r²SCAN predicts that monoclinic YSc$_2$Al$_2$N$_5$ in Cm has a volumetric mass density of 4.600 g/cm³, an average nearest-neighbor distance of 2.097 Å, an a of 10.39 Å, a b-axis lattice constant of 3.133 Å, a unit-cell edge length c of 7.715 Å and a conventional unit cell angle β of 119.5 degrees.
r²SCAN gives orthorhombic CdP$_2$ a volumetric mass density of 4.126 g/cm³, an average nearest-neighbor distance of 2.299 Å, a b-axis lattice constant of 5.432 Å and a unit-cell edge length c of 5.201 Å. Experiment gives it a density of 4.19 g/cm³ (α, single crystal, directly measured density) and a = 9.9, b = 5.408, c = 5.171 Å (diffraction, on the paper's own axes).
r²SCAN predicts that hexagonal LaAgSb in P6$_3$/mmc has a volumetric mass density of 7.588 g/cm³, an average nearest-neighbor distance of 2.965 Å, an a of 4.728 Å, a unit-cell edge length c of 8.330 Å and an average nearest-neighbor distance at the 3-coordinate Ag site of 2.730 Å.
r²SCAN predicts that orthorhombic YNiSi$_2$ in Amm2 has a volumetric mass density of 4.425 g/cm³, an average nearest-neighbor distance of 2.388 Å, an a of 4.082 Å, a b-axis lattice constant of 5.921 Å, a unit-cell edge length c of 6.328 Å and a d$_{avg}$ (Si site to first-shell neighbours) of 2.179 Å.
r²SCAN gives trigonal TiWAlC in P$\bar{3}$m1 a volumetric mass density of 8.377 g/cm³, an average nearest-neighbor distance of 2.274 Å, an a of 3.019 Å, a unit-cell edge length c of 13.60 Å and an average nearest-neighbor distance at the 3-coordinate W site of 2.127 Å.
PBEsol predicts that monoclinic K$_2$Ga$_2$S$_2$TeSe in Pm has a volumetric mass density of 3.239 g/cm³, an average nearest-neighbor distance of 2.460 Å, an a of 4.468 Å, a b-axis lattice constant of 3.949 Å, a unit-cell edge length c of 14.21 Å and a conventional unit cell angle β of 92.71 degrees.
r²SCAN predicts that Hg4SSe3 in Cm has a volumetric mass density of 7.767 g/cm³, an average nearest-neighbor distance of 2.618 Å, an a of 14.36 Å, a b-axis lattice constant of 4.325 Å, a unit-cell edge length c of 7.492 Å and a conventional unit cell angle β of 100.0 degrees.
r²SCAN predicts that monoclinic YAgSe$_2$ in P2/m has a volumetric mass density of 5.590 g/cm³, an average nearest-neighbor distance of 2.697 Å, an a of 6.955 Å, a b-axis lattice constant of 4.191 Å, a unit-cell edge length c of 7.231 Å and a conventional unit cell angle β of 90.70 degrees. When YAgSe2 (orthorhombic, AgErSe2 type, P212121) is measured, the density is 5.79 g/cm³ (X-ray density).
r²SCAN gives tetragonal V$_3$W$_5$ in P4/mmm a volumetric mass density of 15.03 g/cm³, an average nearest-neighbor distance of 2.671 Å, an a of 3.096 Å, a unit-cell edge length c of 12.35 Å and an average nearest-neighbor distance at the 8-coordinate V site of 2.671 Å.
r²SCAN predicts that B20 NiSi in P2$_1$3 has a volumetric mass density of 6.477 g/cm³, an average nearest-neighbor distance of 2.334 Å, an a of 4.465 Å and an average nearest-neighbor distance at the 13-coordinate Ni site of 2.557 Å. In the lab, NiSi (Pnma) shows a density of 5.92 g/cm³.
r²SCAN predicts that monoclinic AgCuGa$_2$Te$_3$S in Cm has a volumetric mass density of 5.697 g/cm³, an average nearest-neighbor distance of 2.439 Å, an a of 8.451 Å, a b-axis lattice constant of 8.274 Å, a unit-cell edge length c of 7.326 Å and a conventional unit cell angle β of 124.3 degrees.
PBEsol predicts that orthorhombic NaS in Cmce has a volumetric mass density of 2.090 g/cm³, an average nearest-neighbor distance of 2.467 Å, an a of 7.662 Å, a b-axis lattice constant of 7.810 Å, a unit-cell edge length c of 5.847 Å and a d$_{avg}$ (S site to first-shell neighbours) of 2.150 Å. Experimentally, NaS (α, Na2O2 type, P-62m) has a density of 2.01 g/cm³.
r²SCAN predicts that tetragonal WTaNbRu$_3$ in P4mm has a volumetric mass density of 13.52 g/cm³, an average nearest-neighbor distance of 2.673 Å, an a of 2.990 Å, a unit-cell edge length c of 10.45 Å and an average nearest-neighbor distance at the 8-coordinate W site of 2.690 Å.
r²SCAN gives cubic TaFeAuAl in F$\bar{4}$3m (remark: not the ground state) a volumetric mass density of 12.36 g/cm³, an average nearest-neighbor distance of 2.719 Å, an a of 6.279 Å and an average nearest-neighbor distance at the 8-coordinate Au site of 2.719 Å.
r²SCAN predicts that ZrNb3Pd4Ga4 in Cm has a volumetric mass density of 9.396 g/cm³, an average nearest-neighbor distance of 2.668 Å, an a of 8.289 Å, a b-axis lattice constant of 8.273 Å, a unit-cell edge length c of 5.913 Å and a conventional unit cell angle β of 110.5 degrees.
r²SCAN predicts that HfCu2Al in P63/mmc has a volumetric mass density of 9.233 g/cm³, an average nearest-neighbor distance of 2.556 Å, an a of 4.178 Å, a unit-cell edge length c of 7.915 Å and an average nearest-neighbor distance at the 8-coordinate Hf site of 2.717 Å.
r²SCAN predicts that Ta2Nb3W in Cmmm has a volumetric mass density of 12.97 g/cm³, an average nearest-neighbor distance of 2.793 Å, an a of 4.689 Å, a b-axis lattice constant of 13.80 Å, a unit-cell edge length c of 3.262 Å and a mean interatomic distance between niobium and its 8 nearest neighbouring atoms of 2.841 Å.
r²SCAN predicts that tetragonal YZnSbO in P4/nmm has a volumetric mass density of 6.204 g/cm³, an average nearest-neighbor distance of 2.489 Å, an a of 4.070 Å, a unit-cell edge length c of 9.439 Å and an average nearest-neighbor distance at the 4-coordinate Sb site of 2.701 Å.
PBEsol predicts that tetragonal LaLu$_2$In$_3$ in P4/mmm has a volumetric mass density of 8.971 g/cm³, an average nearest-neighbor distance of 3.183 Å, an a of 3.684 Å, a unit-cell edge length c of 11.37 Å and an average nearest-neighbor distance at the 8-coordinate Lu site of 3.146 Å.
PBEsol predicts that Ag4SrPbO4 in C2 has a volumetric mass density of 7.542 g/cm³, an average nearest-neighbor distance of 2.109 Å, an a of 8.685 Å, a b-axis lattice constant of 8.510 Å, a unit-cell edge length c of 6.217 Å and a conventional unit cell angle β of 130.8 degrees.
PBEsol predicts that rhombohedral BePbSSe in R3m has a volumetric mass density of 5.625 g/cm³, an average nearest-neighbor distance of 2.409 Å, an a of 3.621 Å, a unit-cell edge length c of 25.53 Å and an average nearest-neighbor distance at the 6-coordinate Be site of 2.858 Å.
PBEsol predicts that NaDyS2 in R-3m (+2% biaxial strain in the (11-20) plane) has a volumetric mass density of 4.572 g/cm³, an average nearest-neighbor distance of 2.771 Å, a shortest Dy–neighbor distance in the first coordination shell of 2.720 Å and a longest Dy–neighbour distance in the first coordination sphere of 2.746 Å.
r²SCAN predicts that BaGa2SeSTe2 in Ama2 has a volumetric mass density of 4.711 g/cm³, an average nearest-neighbor distance of 2.583 Å, an a of 11.69 Å, a b-axis lattice constant of 6.530 Å, a unit-cell edge length c of 11.88 Å and a mean interatomic distance between selenium and its 2 nearest neighbouring atoms of 2.436 Å.
HSE06+D3 predicts that orthorhombic Au$_2$SiSe$_3$ in Cmc2$_1$ has a volumetric mass density of 6.950 g/cm³, an average nearest-neighbor distance of 2.329 Å, an a of 12.54 Å, a b-axis lattice constant of 8.155 Å, a unit-cell edge length c of 6.158 Å and a d$_{avg}$ (Se site to first-shell neighbours) of 2.363 Å.
r²SCAN gives TiGa2Al3 in P-4m2 a volumetric mass density of 4.471 g/cm³, an average nearest-neighbor distance of 2.598 Å, an a of 3.922 Å, a unit-cell edge length c of 6.477 Å and an average nearest-neighbor distance at the 12-coordinate Ti site of 2.779 Å.
r²SCAN gives rhombohedral BaSr$_2$Sc$_3$Sn$_3$H$_3$ in R32 a volumetric mass density of 4.593 g/cm³, an average nearest-neighbor distance of 2.573 Å, an a of 8.560 Å, a unit-cell edge length c of 13.79 Å and a d$_{avg}$ (Sc site to first-shell neighbours) of 2.298 Å.
r²SCAN+D3(BJ) predicts that monoclinic SbBiTeSe$_2$ in Cm has a volumetric mass density of 6.754 g/cm³, an average nearest-neighbor distance of 2.807 Å, an a of 14.86 Å, a b-axis lattice constant of 4.140 Å, a unit-cell edge length c of 9.889 Å and a conventional unit cell angle β of 94.92 degrees.
r²SCAN gives Ga5Al3As8 in R3m a volumetric mass density of 4.684 g/cm³, an average nearest-neighbor distance of 2.454 Å, an a of 4.011 Å, a unit-cell edge length c of 78.56 Å and an average nearest-neighbor distance at the 4-coordinate As site of 2.456 Å.
r²SCAN gives Hf2Zr3VN6 in P-62m a volumetric mass density of 9.248 g/cm³, an average nearest-neighbor distance of 2.236 Å, an a of 5.391 Å, a unit-cell edge length c of 5.462 Å and an average nearest-neighbor distance at the 6-coordinate V site of 2.225 Å.
r²SCAN gives trigonal SrCaNBr in P$\bar{3}$m1 a volumetric mass density of 4.109 g/cm³, an average nearest-neighbor distance of 2.683 Å, an a of 3.809 Å, a unit-cell edge length c of 14.25 Å and an average nearest-neighbor distance at the 6-coordinate Br site of 3.174 Å.
r²SCAN gives RbKS in P42/mmc a volumetric mass density of 2.364 g/cm³, an average nearest-neighbor distance of 3.294 Å, an a of 5.380 Å, a unit-cell edge length c of 7.602 Å and an average nearest-neighbor distance at the 8-coordinate S site of 3.294 Å.
r²SCAN gives TiMnIrNi in Pmmm (remark: not the ground state) a volumetric mass density of 10.89 g/cm³, an average nearest-neighbor distance of 2.603 Å, an a of 3.503 Å, a b-axis lattice constant of 3.851 Å, a unit-cell edge length c of 3.998 Å and an average nearest-neighbor distance at the 12-coordinate Ti site of 2.679 Å.